DFT results

Q: What does GGA-PBEsol give for tetragonal Ca2LaInSi (space group I4mm, no. 107) ((001) biaxial strain, ε = -1.5%)?
A: The density of states within about 0.2 eV of the Fermi level is 0.991 states/eV per atom, the energy relative to the unstrained cell is 3.266 meV/atom and the mean in-plane stress, positive in tension is -1.236 GPa.

Q: What does HSE12s give for orthorhombic MgLa3N (space group Pmmm, no. 47) (-3% biaxial (010) strain at constant perpendicular cell length)?
A: The density of states within about 0.2 eV of the Fermi level is 0.872 states/eV per atom, the energy relative to the unstrained cell is 14.89 meV/atom and the mean in-plane stress, positive in tension is -2.916 GPa.

Q: What does r²SCAN give for Co2N (space group P-31m)?
A: The density of states within about 0.2 eV of the Fermi level is 0.914 states/eV per atom and the energy relative to the Pnnm structure is 9.93 meV/atom.

Q: What does r²SCAN+SOC give for rhombohedral Mg2RhAl3 (space group R-3m, no. 166) (at 5 GPa)?
A: The density of states within about 0.2 eV of the Fermi level is 0.295 states/eV per atom.

Task: estimate the HSE12s result for rhombohedral Cu3Se2 (space group R32, no. 155).
Answer: density of states within about 0.2 eV of the Fermi level 0.650 states/eV per atom

Q: What does GGA-PBEsol give for orthorhombic Ni2PtAl3 (space group Cmmm, no. 65) (fixed Ru2PtAl3 cell)?
A: The density of states within about 0.2 eV of the Fermi level is 0.413 states/eV per atom.

Task: estimate the r²SCAN result for ScZrP2 (space group R-3m) (-2.4% uniaxial strain along [0001]).
Answer: density of states within about 0.2 eV of the Fermi level 0.359 states/eV per atom, mean Fermi velocity 6.519 10⁵ m/s, energy relative to the unstrained cell 4.870 meV/atom and uniaxial stress, positive in tension -3.457 GPa

Q: What does GGA-PBEsol give for ZrNbSiGe (space group Pmmm) (-0.5% biaxial strain in the (100) plane)?
A: The density of states within about 0.2 eV of the Fermi level is 0.578 states/eV per atom, the mean Fermi velocity is 5.179 10⁵ m/s, the energy relative to the unstrained cell is 0.497 meV/atom and the mean in-plane stress, positive in tension is -0.900 GPa.

Task: estimate the GGA-PBEsol result for tetragonal La2Fe2O3S2 (space group I4/mmm, no. 139) (+2.4% axial strain along [110] at fixed cross-section).
Answer: density of states within about 0.2 eV of the Fermi level 0.451 states/eV per atom, spin polarisation near the Fermi level -53.00 %, largest spin moment on one atom 3.144 μB, energy relative to the unstrained cell 4.928 meV/atom and uniaxial stress, positive in tension 4.387 GPa
In experiments on unstrained La2Fe2O3S2 (anti-Sr2MnO2Mn2Sb2 type, tetragonal, I4/mmm), the ordered moment is 3.3 μB (for Fe, 1.8 K, neutron powder diffraction).

Task: estimate the r²SCAN+rVV10 result for orthorhombic ZrCuAl (space group Imma, no. 74).
Answer: density of states within about 0.2 eV of the Fermi level 0.517 states/eV per atom, spin polarisation near the Fermi level -4.94 % and largest spin moment on one atom 0.711 μB

Task: estimate the LDA result for tetragonal Mn5Fe2Co3 (space group P4/mmm, no. 123) ((100) biaxial strain, ε = +2%) (remark: doubtful: the average over energy may be far from the value at the Fermi level itself, and can even change the other way).
Answer: density of states within about 0.2 eV of the Fermi level 1.007 states/eV per atom

Q: What does GGA-PBEsol give for B20 PtAl (uniaxial [001] strain of -1.6%)?
A: The density of states within about 0.2 eV of the Fermi level is 0.200 states/eV per atom, the energy relative to the unstrained cell is 2.806 meV/atom and the uniaxial stress, positive in tension is -3.820 GPa.

Q: What does HSE give for cubic AgInSn (space group F-43m, no. 216)?
A: The density of states within about 0.2 eV of the Fermi level is 0.291 states/eV per atom and the mean Fermi velocity is 10.33 10⁵ m/s.

Task: estimate the GGA-PBEsol result for trigonal SrCaCu2As2 (space group P-3m1, no. 164) (uniaxial [0001] strain of -1.5%).
Answer: density of states within about 0.2 eV of the Fermi level 0.099 states/eV per atom, energy relative to the unstrained cell 1.314 meV/atom and uniaxial stress, positive in tension -1.112 GPa

Task: estimate the MVS result for hexagonal IrGe (space group P63/mmc, no. 194).
Answer: density of states within about 0.2 eV of the Fermi level 0.333 states/eV per atom and mean Fermi velocity 8.580 10⁵ m/s

Task: estimate the r²SCAN+rVV10 result for Y2O (space group I41/amd).
Answer: density of states within about 0.2 eV of the Fermi level 0.605 states/eV per atom

Q: What does optB88-vdW give for tetragonal Nb5IrGa2 (space group I4/mmm, no. 139)?
A: The density of states within about 0.2 eV of the Fermi level is 1.000 states/eV per atom.

Task: estimate the rVV10 result for tetragonal Pt3Ni4Cu (space group I4/mmm, no. 139) (at 15 GPa).
Answer: density of states within about 0.2 eV of the Fermi level 1.543 states/eV per atom, spin polarisation near the Fermi level -45.16 % and largest spin moment on one atom 0.584 μB

Q: What does GGA-PBEsol give for hexagonal CuAg6Sb2 (space group P-62m, no. 189) (remark: doubtful)?
A: The density of states within about 0.2 eV of the Fermi level is 0.326 states/eV per atom.

Q: What does TPSS give for FeCo2PtN (space group P4/mmm)?
A: The density of states within about 0.2 eV of the Fermi level is 0.632 states/eV per atom, the spin polarisation near the Fermi level is -64.88 % and the largest spin moment on one atom is 2.574 μB.

Task: estimate the SCAN+rVV10 result for Co2WGe3 (space group P-4m2) (on the lattice of Co2WSi3).
Answer: density of states within about 0.2 eV of the Fermi level 0.108 states/eV per atom

Task: estimate the r²SCAN result for tetragonal ZrMnPd6 (space group P4/mmm, no. 123) (fixed TaMnPd6 cell).
Answer: density of states within about 0.2 eV of the Fermi level 0.520 states/eV per atom, spin polarisation near the Fermi level -7.09 %, shear modulus (Hill average) 73.67 GPa, Young's modulus (Hill average) 196.6 GPa, elastic constant C11 311.6 GPa and elastic constant C12 108.5 GPa

Task: estimate the GGA-PBEsol result for orthorhombic MgPb3Se2Te2 (space group Cmm2, no. 35) (fixed MgHg3Se2Te2 cell).
Answer: density of states within about 0.2 eV of the Fermi level 0.404 states/eV per atom

Q: What does GGA-PBEsol give for tetragonal NbRu4Al3 (space group P4/mmm, no. 123)?
A: The density of states within about 0.2 eV of the Fermi level is 0.549 states/eV per atom, the shear modulus (Hill average) is 115.0 GPa, the Young's modulus (Hill average) is 296.3 GPa, the elastic constant C11 is 395.2 GPa, the elastic constant C12 is 146.0 GPa and the elastic constant C13 is 157.1 GPa.